{"formula": "monoclinic Al5Co2MnPtIr", "sg": "Pm, No. 6", "xc": "PBEsol", "formation energy per atom [eV/atom]": -0.7}
{"formula": "HfTiSi2", "sg": "Pmc21", "xc": "PET-OMAD-S (machine-learned potential)", "average volume per atom [Å³ per atom]": 16}
{"formula": "L10 PdPt", "xc": "CHGNet 0.3.0 (machine-learned potential)", "remark": "without LO-TO splitting", "highest-frequency Γ mode without LO–TO splitting [cm^-1]": 143}
{"formula": "monoclinic ScFe7O12", "sg": "Cm, No. 8", "xc": "r²SCAN", "maximum site-projected spin moment [μ_B]": 4.050}
{"formula": "orthorhombic WVO4", "sg": "Immm, No. 71", "xc": "PBEsol", "calculated energy band gap [eV]": 0.0}
{"formula": "high quartz (SiO2)", "case": "+1% [0001] uniaxial strain, lateral dimensions fixed", "xc": "r²SCAN", "elastic strain energy [meV/atom]": 0.693, "σ (uniaxial, tension positive) [GPa]": 2.086}
{"formula": "monoclinic ZrTa2Ge2Si4", "sg": "C2, No. 5", "xc": "PBEsol", "N(E) within ~0.2 eV of EF [states/eV per atom]": 0.229}
{"formula": "monoclinic Ga6N5P", "sg": "Cm, No. 8", "case": "+4.5% strain applied along the [010] axis", "xc": "GFN1-xTB (tight binding)", "elastic strain energy [meV/atom]": 11.19, "σ (uniaxial, tension positive) [GPa]": 5.415}
{"formula": "tetragonal perovskite PbTiO3", "xc": "PBE", "remark": "without LO-TO splitting", "highest-frequency Γ mode without LO–TO splitting [cm^-1]": 749, "observed": "highest zone-centre phonon 626.8 cm⁻¹ (tetragonal perovskite, ceramic, 300 K, unpolarised Raman)"}
{"formula": "matlockite (PbFCl)", "sg": "P4/nmm", "case": "+3% biaxial strain in the (001) plane, other dimensions held", "xc": "PBE", "softest optical mode frequency at q = 0 (negative if unstable) [cm^-1]": -41.33, "average electronic part of the relative permittivity": 4.410, "directionally averaged long-wavelength refractive index": 2.100, "birefringence n∥ − n⊥ relative to the optic axis": -0.114, "observed": "unstrained PbFCl (P4/nmm): refractive index 2.15 (single crystal, at 420 nm)"}
{"formula": "alpha-quartz-type FePO4", "sg": "P3121, No. 152", "xc": "SCAN", "remark": "not the ground state; doubtful", "harmonic average of the effective mass of holes over crystal directions [m_e]": 3.830}
{"formula": "SnCdSe2", "case": "2D sheet", "xc": "PBEsol", "calculated Eg (direct) [eV]": 1.098}
{"formula": "LiNbO3-type ZnGeO3", "sg": "R3c", "case": "+2% biaxial strain in the (0001) plane", "xc": "PBE+D3", "electron effective mass m* [m_e]": 0.17}
{"formula": "trigonal IrCo2", "sg": "P3m1, No. 156", "case": "pressure: 6 GPa", "xc": "PBE", "total magnetic moment per atom [μB/atom]": 0.0}
{"formula": "tetragonal Fe3CoPd3", "sg": "I4mm, No. 107", "xc": "PBEsol", "D_calc [g/cm³]": 10.13, "average nearest-neighbour interatomic distance [angstrom]": 2.525, "cell parameter a [angstrom]": 2.686, "c-axis length [angstrom]": 24.80, "average nearest-neighbor distance at the 12-coordinate Pd site [angstrom]": 2.684}
{"formula": "ordered MoSe0.5S1.5", "case": "2D sheet", "xc": "HSE06@PBE", "calculated Eg (direct) [eV]": 2.308}
{"formula": "orthorhombic ordered Si2.5Ge0.5C2", "sg": "Imm2, No. 44", "case": "biaxial ε∥ = -2.25%, (001) plane", "xc": "SCAN", "calculated energy band gap [eV]": 0.0}
{"formula": "rhombohedral InGaCuO4", "sg": "R3m, No. 160", "case": "-1.5% strain applied along the [11-20] axis", "xc": "PBE", "average volume per atom [Å³ per atom]": 12}
{"formula": "monoclinic NiTi2S4", "sg": "C2/m, No. 12", "xc": "PET-OMat-S (machine-learned potential)", "formation energy per atom [eV/atom]": -1.1}
{"formula": "hexagonal YGa2", "sg": "P6/mmm, No. 191", "xc": "PBE", "cell parameter a [angstrom]": 4.216, "c-axis length [angstrom]": 4.118, "D_calc [g/cm³]": 5.983, "average nearest-neighbour interatomic distance [angstrom]": 2.685, "observed": "a = 4.197, c = 4.094 Å (polycrystal, powder X-ray diffraction)"}
{"formula": "B2 W0.5Mo0.5", "case": "-4.5% [111] uniaxial strain, lateral dimensions fixed", "xc": "PBEsol", "softest optical mode frequency at q = 0 (negative if unstable) [cm^-1]": 195.4}
{"formula": "cubic AgHg", "sg": "P213, No. 198", "xc": "revTPSS", "remark": "doubtful: it includes the strain energy of another functional's geometry", "formation energy per atom [eV/atom]": 0.1}
{"formula": "monoclinic SbSeS", "sg": "C2/m, No. 12", "xc": "PET-OMat-S+D3(BJ) (machine-learned potential)", "Voigt–Reuss–Hill shear modulus [GPa]": 19.14, "E_VRH [GPa]": 48.86}
{"formula": "trigonal Ge5Si7", "sg": "P3m1, No. 156", "xc": "TPSS", "calculated energy band gap [eV]": 0.4}
{"formula": "rock-salt CsCl", "sg": "Fm-3m, No. 225", "xc": "LDA", "calculated Eg (direct) [eV]": 4.881, "observed": "CsCl (CsCl type, Pm-3m): band gap 8.3 eV (mostly low-temperature values)"}
{"formula": "monoclinic Ru3Mo5", "sg": "C2/m, No. 12", "xc": "PBEsol", "N(E) within ~0.2 eV of EF [states/eV per atom]": 1.008}
{"formula": "trigonal GaAl2PAs2", "sg": "P3m1, No. 156", "case": "(0001)-plane biaxial strain: -3.6%, cell clamped out of plane", "xc": "PBEsol", "calculated energy band gap [eV]": 0.9}
{"formula": "hexagonal Mn3Ge", "sg": "P63/mmc, No. 194", "xc": "r²SCAN", "remark": "doubtful: it includes the strain energy of another functional's geometry", "formation energy per atom [eV/atom]": 0.1}
{"formula": "trigonal ordered NbS1.5Se0.5", "sg": "P3m1, No. 156", "xc": "GFN1-xTB (tight binding)", "N(E) within ~0.4 eV of EF [states/eV per atom]": 1.021}
{"formula": "trigonal ScCu2GaO4", "sg": "P-3m1, No. 164", "case": "using the ScCu2InO4 cell parameters", "xc": "GW (G0W0@PBE)", "calculated Eg (direct) [eV]": 2.307}
{"formula": "NiAs-type MoN", "sg": "P63/mmc", "xc": "PET-MAD-S 1.6 (machine-learned potential)", "Voigt–Reuss–Hill shear modulus [GPa]": 130.1, "E_VRH [GPa]": 341.2, "elastic stiffness constant C11 [GPa]": 462.9, "elastic stiffness constant C12 [GPa]": 217.8, "elastic stiffness constant C13 [GPa]": 208.9, "elastic stiffness constant C33 [GPa]": 520.2, "observed": "MoN (P63mc): shear modulus 190 GPa (ultrasonic sound velocities)"}
{"formula": "La3Ti2N3O4", "sg": "I-4m2", "case": "-2% uniaxial strain along [110]", "xc": "PBE", "cell parameter a [angstrom]": 3.915, "c-axis length [angstrom]": 20.95, "D_calc [g/cm³]": 6.400, "average nearest-neighbour interatomic distance [angstrom]": 2.153, "distance from titanium to the closest atom in its first coordination shell [angstrom]": 1.934, "first-shell Ti bond distance (max.) [angstrom]": 1.976}